Simulation summary

Crystal; Space group; System; Theory; Result; experiment
Li5EuS4; R-3m; -; DFT (r2SCAN); heat of formation -1.58 eV/atom; -
V4FeOsSi2; Pm; -; DFT (r2SCAN); magnetization M 0.00 Bohr magnetons per atom; -
Ba2Cu2CoO2S2; I4/mmm; -; DFT (r2SCAN); heat of formation -1.54 eV/atom; -
Mn4Ni5Sb4; P-43m; -; DFT (r2SCAN); mean atomic volume 16.1 Å³ per atom; -
LiMnAs; C2; -; DFT (r2SCAN); "maximum magnetic moment on an individual atom 3.76 μB; magnetization 0.00 T; modulus of the electron spin polarization P(EF) 0.0 %; energy advantage of parallel spin alignment over the best alternative arrangement -15 meV per magnetic atom"; LiMnAs (P4/nmm): ordered moment = 3.72 μB (for Mn, at 1.6 K, by neutron diffraction, on a powder)
CaFe3O5; Cmcm; -; DFT (r2SCAN); calculated VBM–CBM gap 0.00 eV; -
cesium chromium trichloride; Pbcn; -; r²SCAN+rVV10; "D_calc 3.54 g/cm3; energy relative to competing phases -9 meV/atom; cohesive energy Ec 3.58 eV/atom"; -
Cu3Co4O12; Im-3; spin-paired calculation; DFT (PBE); heat of formation -0.67 eV/atom; -
BaCu5Sb3; Cmcm; -; DFT (r2SCAN); magnetization M 0.00 Bohr magnetons per atom; -
Ti3GaB2; Pmm2; -; DFT (r2SCAN); mean atomic volume 12.2 Å³ per atom; -
α-molybdenum ditelluride; -; -; hybrid DFT (HSE06); calculated Eg (direct) 1.40 eV; smallest direct gap = 1.03 eV (room-temperature photoluminescence)
spinel LiV2O4; -; -; DFT (r2SCAN); magnetization M 0.43 Bohr magnetons per atom; -
dibarium ferrite; Imma; -; r²SCAN+U; mean atomic volume 14.7 Å³ per atom; -
LaBiOSe2; P4/nmm; -; r²SCANh; "calculated Eg (direct) 1.20 eV; D_calc 6.88 g/cm3"; -
Ca4NiPt4Ag; Pmmm; -; DFT (r2SCAN); "maximum magnetic moment on an individual atom 0.28 μB; magnetization 0.01 T; modulus of the electron spin polarization P(EF) 0.0 %; energy advantage of parallel spin alignment over the best alternative arrangement 4.4 meV per magnetic atom"; -
MoP3S2; P-3m1; -; r²SCAN+rVV10; heat of formation -0.47 eV/atom; -